Simulation summary

r²SCAN predicts that O3-sodium chromite has a compression modulus of 137 GPa.
HSE predicts that CaMnN2 (R-3m) has an E_form of -0.5 eV/atom.
r2SCAN+rVV10 predicts that Li2Ti2MoOF14 (I41/a, tetragonal) has a shear elastic modulus of 19 GPa and a Young's modulus (Y) of 48 GPa.
r²SCAN gives YAcPtS3 (Cmcm, orthorhombic) an E_form of -1.9 eV/atom.
Experimentally, GeF2 (P212121) has a volume of 16.73 Å³/atom (diffraction). r2SCAN+rVV10 gives germanium difluoride (P21/c, monoclinic) a V/N of 17 A^3/atom.
HSE gives Y4O4S3 (Amm2, orthorhombic) a calculated band gap Eg of 3.1 eV.
r2SCAN+U gives Co2PdCl6 (P-3m1, trigonal) a calculated band gap Eg of 1.1 eV.
PBEsol+DMFT at 600 K gives MnVO3 (P-1, triclinic) (double counting: following, kelvin: 600) a share of the density of states projected onto magnetic ions at the poorer edge of that gap of 83 %.
r²SCAN predicts that K3PrS3 (R3c, rhombohedral) has an E_form of -1.7 eV/atom.
r²SCAN predicts that YMn3O6 (Pmc21, orthorhombic) has a calculated band gap Eg of 0.0 eV.
DD-RSH-CAM with spin-orbit coupling gives orthorhombic cesium lead bromide a calculated band gap Eg of 2.3 eV.
a fit to the RPA's screening (on r2SCAN's bands) gives Ra(N3)2 (I422) a screening wavenumber of 1.30 Å⁻¹.
r²SCAN predicts that NiMnO(AsO4) (C2/c) has a net spin moment of 0.2 Bohr magnetons per atom.
r2SCAN+U gives Mn2O(AsO4) (C2/c, monoclinic) a density of 4.56 g/cm^3.
GGA-PBE gives Sn(TeO3)2 (P21/c) a calculated smallest valence-to-conduction band separation at the same k-point of 3.74 eV.
r2SCAN+U predicts that Yb6Ni3Al7O24 (C2/c, monoclinic) has an E_form of -3.0 eV/atom.
r2SCAN+U fit to orders predicts that CoCrO(AsO4) (C2/c, monoclinic) (transition: Néel) has a mean-field Néel temperature T_N from energy mapping of 76 K, a θCW (fit to energies of magnetic configurations) of -14 K, a spin-wave bandwidth from exchange constants fitted to magnetic orderings of 20 meV and a spin-wave velocity (total-energy mapping) of 3.1 km s⁻¹.
GGA-PBE gives PbNiF6 (R-3, rhombohedral) a density of 4.90 g/cm^3, a ΔE vs. competing phases of 1 meV per atom and an atomization energy per atom of 3.68 eV/atom.
r2SCAN+rVV10 predicts that Cs2La3YCl14 (P21/m, monoclinic) has an E_form of -2.7 eV/atom.
r2SCAN+rVV10 gives Bi2OCl2F2 (P21/m, monoclinic) a density of 7.25 g/cm^3 and an atomization energy per atom of 3.62 eV/atom.
r2SCANh gives Ag3Al2Te4I (P1, triclinic) a calculated band gap Eg of 2.2 eV.
HSE gives thallium periodate (I41/a, tetragonal) a calculated band gap Eg of 3.2 eV.
r²SCAN predicts that MgNi(CO3)2 (R-3, rhombohedral) (remark: the magnetic order is undecided) has a maximum local magnetic moment of 1.68 μB, a magnetization of 0.26 T and a FM stabilisation energy against the most favourable competing order of 0.0 meV per magnetic atom.
HSE gives SrHgOS (P63mc, hexagonal) an E_form of -1.5 eV/atom.
r2SCAN+U gives RbAgMnF7 (P-31c, trigonal) an E_form of -2.3 eV/atom.
HSEsol predicts that Cs3PS3 (P213, cubic) has a net spin moment of 0.0 Bohr magnetons per atom.
When PbSiO3 (P2/c) is measured, the volume is 14.79 Å³/atom (diffraction). GGA-PBE gives lead metasilicate (P212121, orthorhombic) a V/N of 17 A^3/atom.
r²SCAN predicts that CoNi (P63/mmc) has a compression modulus of 225 GPa.
r2SCANh gives Li2ZnAl2S5 (P21, monoclinic) a calculated smallest valence-to-conduction band separation at the same k-point of 4.68 eV, a density of 2.47 g/cm^3 and a ΔE vs. competing phases of 3 meV per atom.
r2SCAN+rVV10 predicts that Li2HgSI2 (Cmc21) has a density of 4.72 g/cm^3, a ΔE vs. competing phases of -5 meV per atom and an atomization energy per atom of 2.66 eV/atom.
r²SCAN gives Co4NiRu (P-6, hexagonal) a V/N of 11 A^3/atom.
In experiments on Sb2Te3 (R-3m), the volume is 31.97 Å³/atom (302 K, diffraction). r2SCAN+D4 gives Sb2Te3 (P4/m) a V/N of 32 A^3/atom.